Compound & Space group & Case & Method & Remark & Result & experiment \\
\hline
2H-tungsten diselenide & - & $\mathrm{V_{W}}^{0}$ defect, 24-atom cell & B3LYP & doubtful: the moment doesn't fit the electron count, so bands are partly filled on this k-mesh & cell spin magnetic moment 1.5 μ_B; highest spin moment of any atom 0.170 μ_B & - \\
xenotime YPO4 & I41/amd & neutral Y vacancy, 36-atom cell & optB88-vdW & - & cell spin magnetic moment 3 μ_B; highest spin moment of any atom 0.370 μ_B & - \\
yttrium orthoaluminate (YAlO$_3$) & R$\bar{3}$c, no. 167 & (11$\bar{2}$0)-oriented surface, 10.6 Å film & PBE0@PBE & - & E$_{vac}$ − E$_{CBM}$ 1.75 eV & - \\
H4FeMnO4 & P2/m & sheet, 2 layers & DFT (LDA) & not the ground state & highest spin moment of any atom 4.149 μ_B & - \\
dititanium nitride (Ti$_2$N) & I4$_1$/amd, no. 141 & (001)-oriented surface, 10.9 Å film & DFT (LDA) & - & avg. NN distance r$_{NN}$ 2.021 Å; extent of the slab's atomic coordinates along the surface normal 8.919 Å; smallest interatomic separation 1.986 Å & - \\
LaScSi & I4/mmm & (100) surface, 6.5 Å film & WC & doubtful: it includes the strain energy of another functional's geometry & specific surface energy 1.38 J/m2 & - \\
Co2Ir2C & P4/mmm & - & DFT (r2SCAN) & doubtful: it includes the strain energy of another functional's geometry & formation energy from the elements 0.38 eV/atom & - \\
stannite Cu$_2$HgGeS$_4$ & - & - & DFT (r2SCAN) & - & cell length a 5.511 Å; length of lattice vector c 10.48 Å & a = 5.49, c = 10.55 Å (stannite, 300 K) \\
MgSi & P$\bar{1}$, no. 2 & $\mathrm{Pb_{Mg}}$ defect (site 2 of 3), 1 in 18 & DFT (PBEsol) & - & ΔE$_{sub}$ 0.99 eV & - \\
PbSiGe$_2$ & P3m1, no. 156 & - & DFT (PBEsol) & doubtful & average electron speed at the Fermi level 4.729 10⁵ m/s & - \\
ordered In$_{0.25}$Ga$_{0.75}$Te$_{0.5}$S$_{0.5}$ & P3m1, no. 156 & $\mathrm{V_{Ga}}^{0}$ defect (site 2 of 3), 32-atom cell & r2SCAN+D3(BJ) & - & mean outward displacement of first-shell atoms from the defect site -0.308 Å; maximum atomic displacement in the host lattice 0.910 Å & - \\
Janus SnSSe & P3m1, no. 156 & 2D sheet, 1 layer & HSE06@PBE & - & calculated VBM–CBM gap 1.61 eV & SnSSe (alloy, P-3m1): band gap = 1.59 eV (nanostructure, diffuse reflectance) \\
vanadium dioxide(R) & - & - & DFT (r2SCAN) & doubtful: it includes the strain energy of another functional's geometry & formation energy from the elements -2.64 eV/atom & formation enthalpy = -713 kJ/mol (tetragonal) \\
Ge$_3$C & R3m, no. 160 & $\mathrm{Sb_{Ge}}$ defect (next to 3 C), 1 in 21 & GFN1-xTB (tight binding) & - & D(E) averaged from about 0.4 eV below to about 0.4 eV above E$_F$ 0.185 states/eV per atom & - \\
(001) Ni$_3$Sn$_2$Sb$_2$ surface & C2/m, no. 12 & 15.1 Å film & DFT (PBE) & - & D(E) averaged from about 0.2 eV below to about 0.2 eV above E$_F$ 0.443 states/eV per atom & - \\
magnesium iodide (MgI$_2$) & - & 2D sheet & HSE06@PBE & - & valence band maximum below the vacuum level 6.85 eV & - \\
ordered In$_{0.5}$Ga$_{0.5}$Se$_{0.5}$S$_{0.5}$ & - & 2D sheet & hybrid DFT (HSE06) & - & calculated VBM–CBM gap 2.78 eV & - \\
fluorite-type lutetium dihydride & Fm$\bar{3}$m, no. 225 & $\mathrm{Ti_{Lu}}$ defect, 1 in 8 & DFT (r2SCAN) & - & cell length a 4.921 Å; average of the 8 shortest interatomic distances from the doping site 2.010 Å; ΔV$_{atom}$/V$_{atom}$ -4.217 % & - \\
L21 VFe$_2$Sn & - & - & DFT (PBEsol) & not the ground state & D(E) averaged from about 0.4 eV below to about 0.4 eV above E$_F$ 1.018 states/eV per atom; spin polarisation in the vicinity of the Fermi level 41.73 %; highest spin moment of any atom 0.582 μ_B & - \\
ZrCl3 & P63/mcm & Hf substituting for Zr, under +1.6% of biaxial strain in the (0001) plane, 25% Hf & DFT (LDA) & doubtful & D(E) averaged from about 0.4 eV below to about 0.4 eV above E$_F$ 0.706 states/eV per atom & - \\
CeFeSi & - & (100) slab, about 8 Å thick (on the ordered crystal's own axes) & DFT (PBEsol) & - & electron work function 3.31 eV & - \\
layered LiTiO$_2$ & - & $\mathrm{Al_{Li}}$ defect, 1 in 7 & DFT (PBEsol) & - & ΔE$_{sub}$ 0.66 eV & - \\
TiNb$_2$MoN$_4$ & P$\bar{3}$m1, no. 164 & - & DFT (PBE) & doubtful: it includes the strain energy of another functional's geometry & formation energy from the elements -1.22 eV/atom & - \\
cobalt disilicide (CoSi$_2$) & - & (110) slab, about 10 Å thick, with W for the outermost Co & DFT (PBE) & - & electron work function 4.82 eV & - \\